Compound & Space group & System & Theory & Remark & Result & experiment \\
\hline
Mg2Al3InTe8 & Pm, monoclinic & - & PBEsol & - & ΔE_f -0.47 eV atom⁻¹ & - \\
(110)-oriented tetragonal silver gallium sulfide surface & - & 12.0-Å-thick slab & PBEsol & - & mean distance to the closest neighbouring atom 2.307 Å; distance between the top and bottom atomic planes of the slab 11.03 Å; minimum interatomic distance 2.169 Å & - \\
Cu2GaAlO4 & Imm2, orthorhombic & Pb-on-Cu substitution (site 2 of 3), on 1 of 8 sublattice sites & HSE06 & doubtful & calculated width of the largest electronic gap close to E_F 0.822 eV & undoped CuAl0.5Ga0.5O2 (alloy, R-3m): band gap 2.84 eV (optical absorption) \\
FeGaGe & Fddd, orthorhombic & Al-on-Ge substitution, on 1 of 12 sublattice sites & r2SCAN & - & density of states within about 0.4 eV of the Fermi energy 0.444 states/eV per atom; spin polarisation of the electronic states near the Fermi level -17.37 %; cell spin magnetic moment 17.8 Bohr magnetons; max. atomic spin moment m_s 1.843 Bohr magnetons & - \\